## calcium antimonide (Ca₃Sb₂) in P3̄m1
r2SCAN and r2SCAN+rVV10 results
ε(0): 14.6

## KGdMo2O8 in P-1
r2SCAN and HSE06 results
ε(0): 10.0

## BaKPSe₄ in Pnma
r2SCAN and r2SCAN+rVV10 results
ε(0): 9.4

## Al₂B₂O₇V in R32
r2SCAN+U and HSE06 results
ε(0): 5.0

## As₃In₅S₃ in Pmm2
r2SCAN and r2SCAN+rVV10 results
ε(0): 12.7

## GaNaTe₂ in I4/mcm
r2SCAN and r2SCAN+rVV10 results
ε(0): 16.1

## Sr3YIrO6 in R-3c
DFT (r2SCAN) results
ε(0): 13.4

## zirconium diselenide (ZrSe₂) in R3̄m
r2SCAN and r2SCAN+rVV10 results
ε(0): 40.8

## Ba₆Co₄O₁₅Y₂ in P2/c
r2SCAN+U and PBEsol+U results
ε(0): 21.8

## Cu2WTe4 in P-42m
r2SCAN and r2SCAN+rVV10 results
ε(0): 9.9

## LaO₆Sr₂W in C2/m
r2SCAN+U and HSE06 results
ε(0): 36.2

## F₄MnZn in Pnc2
r2SCAN+U and HSE06 results
ε(0): 8.2

## potassium trivanadate (KV₃O₈) in P2₁/m
DFT (r2SCAN) results
ε(0): 17.4

## MoO₄Sn in I4₁md
r2SCAN+U and HSE06 results
ε(0): 17.5

## Cu₂S₃Si in Imm2
DFT (r2SCAN) results
ε(0): 10.6

## O₅Pd₂Y₂ in P4₂/m
DFT (r2SCAN) results
ε(0): 17.4

## zinc phosphorus trisulfide (Zn₂P₂S₆) in C2/m
r2SCAN and r2SCAN+rVV10 results
ε(0): 13.4

## Bi₂MgO₆Sn in R3
DFT (r2SCAN) results
ε(0): 34.4

## ErCrO4 in I4122
r2SCAN+U and HSE06 results
ε(0): 13.8

## O₇S₂Sr₂ in Cm
DFT (r2SCAN) results
ε(0): 6.8

## gadolinium titanate (Gd₂Ti₂O₇) in Cmc2₁
r2SCAN and HSE06 results
ε(0): 36.9

## F₆IrNi in R3̄
r2SCAN+U and HSE06 results
ε(0): 4.7

## AgAl₂AuO₄ in P6̄m2
DFT (r2SCAN) results
ε(0): 10.9

## CoF₅La in C2/c
r2SCAN+U and HSE06 results
ε(0): 7.6

## SrIn2O4 in Fd-3m
DFT (r2SCAN) results
ε(0): 9.5
measured: SrIn2O4 (Pnma): static permittivity = 11.2 (polycrystal, infrared reflectivity)

## BaF₄Pd in I4/mcm
DFT (r2SCAN) results
ε(0): 6.2

## CuCoO3 in R-3
r2SCAN+U and HSE06 results
ε(0): 13.9

## GaLa₃O₆ in Cmc2₁
DFT (r2SCAN) results
ε(0): 17.3

## As₂CoCuO₇ in P1
r2SCAN+U and HSE06 results
ε(0): 10.9

## Ag2CdSiTe4 in I-42m
r2SCAN and r2SCAN+rVV10 results
ε(0): 11.7

## B₂H₁₀LiN₂Na in P1̄
DFT (r2SCAN) results
ε(0): 4.6

## Mn₉O₁₆Zn₃ in P4̄m2
r2SCAN+U and HSE06 results
ε(0): 10.8